Within PBEsol, a two-dimensional crystal of InS (-0.75% uniaxial strain in its plane, at right angles to a shortest lattice vector) (remark: doubtful) is found to have a directional harmonic mean hole mass ⟨1/m<sub>h</sub>*⟩⁻¹ of 3.798 m₀.

PbZrBa<sub>2</sub>O<sub>6</sub> (Fm-3m) (-2% biaxial strain in the (001) plane) was studied in PBEsol (remark: doubtful), where its m<sub>e</sub>* equals 0.36 m₀.

Within PBEsol, Zn<sub>2</sub>Ni<sub>7</sub>CoLa<sub>2</sub> (P-6m2) (+1% biaxial strain in the (0001) plane) is found to have a theoretical E<sub>gap</sub> of 0.00 eV.

Within GFN1-xTB (tight binding), In7PAs6 (R3) (+3% biaxial strain in the (11-20) plane) is found to have a V/N of 28.6 A^3/atom.

A sheet of SnMgO2 (-2% biaxial strain in its plane) was studied in PBE, where its theoretical E<sub>g</sub>^dir equals 2.344 eV.

Within rev-vdW-DF2, Al<sub>3</sub>P<sub>5</sub>N<sub>8</sub> (Pmm2) is found to have a V/N of 12.0 A^3/atom.

ZrTiO<sub>4</sub> (P-4m2) was studied in HSE03, where its theoretical E<sub>g</sub>^dir equals 3.644 eV. In experiments on ZrTiO4 (alloy, Pbcn), the band gap is 3.65 eV (diffuse reflectance at room temperature).

Within MACE-MPA-0 (machine-learned potential), AlCo (Pm-3m) (on the lattice of RuAl) is found to have a longitudinal sound velocity v<sub>l</sub> (polycrystalline) of 5.477 km/s, a shear sound speed (polycrystalline) of 3.507 km/s and a Debye temperature (elastic) of 480.2 K. In experiments on unstrained AlCo (Pm-3m), the Debye temperature is 630 K (calorimetric, adiabatic low-temperature calorimetry).

PTaBr<sub>8</sub> (P2/m) was studied in r²SCAN+D3(BJ)-ATM, where its theoretical E<sub>g</sub>^dir equals 0.532 eV.

Within PBEsol, ZrSiC2 (P3m1) (-1.6% biaxial strain in the (0001) plane) is found to have a softest optical mode frequency at q = 0 (negative if unstable) of -49.02 cm^-1.

Within r²SCAN, BrF<sub>3</sub> (Cmc2<sub>1</sub>) (+3% uniaxial strain along [001]) is found to have a directional harmonic mean hole mass ⟨1/m<sub>h</sub>*⟩⁻¹ of 1.872 m₀.

Within MACE-MPA-0+D3(BJ) (machine-learned potential), Mg2SnSiN4 (C2) is found to have a V/N of 12.3 A^3/atom.

Within SevenNet-0 (machine-learned potential), SnTaO<sub>4</sub> (Cmmm) (at 3 GPa) is found to have a V/N of 12.9 A^3/atom.

Within PBEsol, WMoIr2Co4 (Amm2) (+1.2% shear strain between [001] and [100]) is found to have an average nearest-neighbor distance ⟨d<sub>NN</sub>⟩ of 2.532 angstrom, a shortest Ir–X distance (X in the first shell) of 2.539 angstrom and a maximum first-shell Ir–neighbour separation r<sub>max</sub> of 2.711 angstrom.

In<sub>2</sub>O<sub>3</sub> (Pbca) was studied in HSE06@PBE, where its theoretical E<sub>g</sub>^dir equals 2.304 eV. Measurements on In2O3 (cubic, Ia-3) find a band gap of 2.8 eV (direct).

RuSiS<sub>4</sub> (Cmmm) was studied in PET-OMat-S (machine-learned potential) (remark: without LO-TO splitting), where its top zone-centre optical mode equals 432 cm^-1.

Sn<sub>3</sub>CdO<sub>4</sub> (P4mm) (on the lattice of MgSn3O4) was studied in HSE06@PBE, where its theoretical E<sub>gap</sub> equals 0.69 eV.

Within PBEsol+U, SnO (Fm-3m) is found to have an incompressibility of 107 GPa. Measurements on SnO (P4/nmm) find a bulk modulus of 35 GPa.

Within PBEsol, Ta<sub>2</sub>LiRbO<sub>6</sub> (Cmmm) (on the lattice of KLiTa2O6) is found to have a theoretical E<sub>g</sub>^dir of 2.209 eV.

Within LDA, SnZrS<sub>4</sub> (P2/m) (at 1 GPa) is found to have a V/N of 21.0 A^3/atom.

Cs2CuFeF6 (P-3m1) was studied in PBE+U, where its largest local magnetic moment (spin contribution) equals 4.330 μB.

PbSnGe<sub>2</sub> (Pmn2<sub>1</sub>) (-1% biaxial strain in the (001) plane) was studied in r²SCAN, where its maximum first-shell Pb–neighbour separation r<sub>max</sub> equals 2.733 angstrom and its perpendicular strain ε<sub>⊥</sub> along the (001) normal equals 0.917 %.

Within AM05, B3InN2As2 (P3m1) (remark: doubtful: it includes the strain energy of another functional's geometry) is found to have a formation energy from the elements of 0.17 eV atom⁻¹.

Within PBE, Pt<sub>3</sub>VBSi<sub>3</sub> (P6<sub>3</sub>/m) is found to have a total magnetic moment per atom of 0.18 μB/atom.

ZnCd<sub>2</sub>MgTe<sub>4</sub> (Pm) (at 1.5 GPa) was studied in r²SCAN, where its directional harmonic mean hole mass ⟨1/m<sub>h</sub>*⟩⁻¹ equals 0.282 m₀.

Within PBE, FeNb<sub>4</sub>GeSi<sub>2</sub> (I4/mcm) is found to have a V/N of 15.6 A^3/atom.

Within PBEsol, Si<sub>3</sub>CO<sub>8</sub> (C2) is found to have a V/N of 11.7 A^3/atom.

GeSi<sub>5</sub>N<sub>8</sub> (Pm) (+1.5% biaxial strain in the (001) plane) was studied in PET-OMAD-S (machine-learned potential), where its energy difference ΔE with respect to the unstrained lattice equals 6.186 meV/atom and its average in-plane stress (tensile positive) equals 6.027 GPa.

A two-dimensional crystal of GeBiInS<sub>4</sub> was studied in PBE, where its average nearest-neighbor distance ⟨d<sub>NN</sub>⟩ equals 2.635 angstrom, its geometric thickness (center to center of the outermost atoms) equals 9.977 angstrom, its a-axis length equals 3.884 angstrom and its first-shell ⟨d⟩ at the S site equals 2.812 angstrom.

FeMn (Pm-3m) (-1.5% uniaxial strain along [111]) was studied in WC, where its theoretical E<sub>gap</sub> equals 0.00 eV.

Bi2RuAlO6 (Fm-3m) (at 4 GPa) was studied in PBE (remark: doubtful), where its total magnetic moment per atom equals 0.05 μB/atom.

AlGa3SbP3 (R3m) was studied in PET-OMAD-S (machine-learned potential), where its formation energy from the elements equals -0.31 eV atom⁻¹.